DFT results

Task: estimate the HSE result for MgNi4Zn3 (P4/mmm).
Answer: calculated band gap 0.00 eV

Task: estimate the HSE result for TaW2Al6 (No. 21).
Answer: calculated band gap 0.00 eV

Q: What does r²SCAN give for wolframite-type GaTaO4 (P2/c)?
A: The calculated band gap is 4.03 eV.
In the lab, GaTaO4 (P2/c) shows a band gap of 4.61 eV (powder, diffuse reflectance).

Q: What does HSE give for theta-Al2Cu (I4/mcm) (+2.4% biaxial strain in the (100) plane, other dimensions held)?
A: The calculated band gap is 0.00 eV.
In experiments on unstrained Al2Cu (Al2Cu type, I4/mcm), the band gap is 0 eV (a metal, no gap).

Task: estimate the r²SCAN result for IrRu4Ag (P3m1) (on the lattice of IrCo4Ag).
Answer: calculated band gap 0.00 eV

Task: estimate the HISS+SOC result for IFCl2 (No. 2).
Answer: calculated band gap 3.44 eV

Task: estimate the HSE result for Y2FeNiGe4 (No. 38).
Answer: calculated band gap 0.00 eV

Q: What does r²SCANh+SOC give for Nb4Ir4Ga2BiSb (No. 82) (+6.75% shear, axes [110] and [001])?
A: The calculated band gap is 1.03 eV.

Q: What does HSE give for Ba3Ti2O7 (No. 44) (-1% equibiaxial strain in (010))?
A: The calculated band gap is 3.48 eV.

Q: What does GGA-PBEsol give for Ba2FePbS6 (No. 123)?
A: The calculated band gap is 0.00 eV.

Task: estimate the HSE result for PtNiAl2 (No. 225).
Answer: calculated band gap 0.00 eV

Task: estimate the QSGW result for AlSiO3 (No. 162) (+1% equibiaxial strain in (0001)).
Answer: calculated band gap 8.99 eV

Task: estimate the r²SCAN result for CaAl2S4 (I422).
Answer: calculated band gap 4.04 eV
As measured, CaAl2S4 (Fddd) has an optical gap of 4.83 eV (at 13 K, by optical absorption, on a single crystal).

Task: estimate the GGA-PBEsol result for Cs4Li3AgTi2Te8 (No. 5).
Answer: calculated band gap 1.23 eV

Task: estimate the HSE result for In3AlP3As (No. 156) ((0001) in-plane biaxial strain of -2.25%, no out-of-plane cell relaxation).
Answer: calculated band gap 1.51 eV

Q: What does GGA-PBEsol give for CePt2Zn3 (P6/mmm)?
A: The calculated band gap is 0.00 eV.

Q: What does GGA-PBEsol give for Rh4NiPt5 (No. 156) (at the lattice parameters of Rh4NiCu5)?
A: The calculated band gap is 0.00 eV.

Q: What does WC give for Hf4MoWPb2 (No. 123) (+2% equibiaxial strain in (100))?
A: The calculated band gap is 0.00 eV.

Q: What does r²SCAN+SOC give for Nb2AlW12 (No. 87) (+3% shear, axes [110] and [001])?
A: The calculated band gap is 0.00 eV.

Q: What does AM05 give for LaCuS3 (No. 167)?
A: The calculated band gap is 0.00 eV.

Task: estimate the HSE result for Rb2Li2ZrS4 (No. 3) (C222-type order, 100% pairs of dissimilar atoms).
Answer: calculated band gap 3.90 eV

Task: estimate the HSE result for Ca2WSeO8 (No. 13) (+1.5% uniaxial strain parallel to [100]).
Answer: calculated band gap 5.83 eV

Task: estimate the GGA-PBEsol result for Ge2SiN4 (Fd-3m).
Answer: calculated band gap 1.65 eV

Task: estimate the GGA-PBEsol result for Zr3NbAl2C2 (No. 156) (+1% equibiaxial strain in (0001)).
Answer: calculated band gap 0.00 eV

Q: What does HSE give for Ta4Pt5Pd (No. 123)?
A: The calculated band gap is 0.00 eV.

Q: What does LDA give for ordered CaS0.8Se0.2 (No. 12) (+2.25% shear, axes [001] and [010])?
A: The calculated band gap is 2.09 eV.

Task: estimate the HSE06+D3 result for C2H6Zn (No. 14) (at p = 2 GPa).
Answer: calculated band gap 5.55 eV

Task: estimate the HSE result for CaSnN2 (No. 59) (at the lattice parameters of CaTiN2).
Answer: calculated band gap 1.93 eV
Experiment gives unstrained CaSnN2 (R-3m) a band gap of 2.3 eV (UV-vis diffuse reflectance).

Q: What does rVV10 give for Ba2HfO4 (No. 139) (+1% equibiaxial strain in (110))?
A: The calculated band gap is 3.31 eV.

Q: What does r²SCAN+rVV10 give for Lu2S3 (Pnma)?
A: The calculated band gap is 0.93 eV.
As measured, Lu2S3 (R-3c) has a band gap of 3.2 eV.

Q: What does optB88-vdW give for Cd2Mg3S3Se2 (No. 44) ((010) in-plane biaxial strain of +1.6%, no out-of-plane cell relaxation)?
A: The calculated band gap is 1.87 eV.

Q: What does HSE give for K2TeI6 (potassium hexaiodotellurate(IV)) (No. 87) (at the lattice parameters of K2TeAt6)?
A: The calculated band gap is 2.37 eV.
In the lab, unstrained K2TeI6 (P21/c) shows an optical gap of 1.38 eV (optical).